1. L12 ScAl₃ (space group Pm-3m, #221): optB86b-vdW density of states within about 0.2 eV of the Fermi level 0.316 states/eV per atom, shear modulus (Hill average) 69.86 GPa, Young's modulus (Hill average) 165.8 GPa, elastic constant C11 179.6 GPa, elastic constant C12 42.60 GPa, elastic constant C44 70.77 GPa [experiment: shear modulus 68 GPa, Young's modulus 164.2 GPa (polycrystal, ultrasonic pulse echo)]
2. α-Si₃N₄ (space group P31c, #159): DFT (LDA) volume 10.4 Å³ per atom [experiment: volume 10.49 Å³/atom (diffraction)]
3. monoclinic NiReS₄ (space group P2/m, #10): PET-OMat-S (machine-learned potential) (remark: doubtful: it relaxed to a cell whose proportions differ from the given one's by over 8%) bulk modulus 122 GPa
4. rhombohedral CuZnSe₂ (space group R3m, #160): DFT-r2SCAN density of states within about 0.2 eV of the Fermi level 0.482 states/eV per atom, mean Fermi velocity 4.499 10⁵ m/s
5. monoclinic Sc₅YN₆ (space group C2/m, #12): DFT-PBEsol formation energy -2.00 eV per atom
6. monoclinic Pt₂CoNiSi₄ (space group Pm, #6): MACE-MPA-0 (machine-learned potential) shear modulus (Hill average) 80.80 GPa, Young's modulus (Hill average) 211.5 GPa
7. orthorhombic NbW₂MoS₈ (space group Pmm2, #25): PBE+D3(BJ) density of states within about 0.4 eV of the Fermi level 0.228 states/eV per atom, shear modulus (Hill average) 42.78 GPa, Young's modulus (Hill average) 104.5 GPa, Poisson's ratio (Hill average) 0.222
8. tetragonal RbLaZr₂S₆ (space group P4/mmm, #123): DFT-PBEsol formation energy -1.65 eV per atom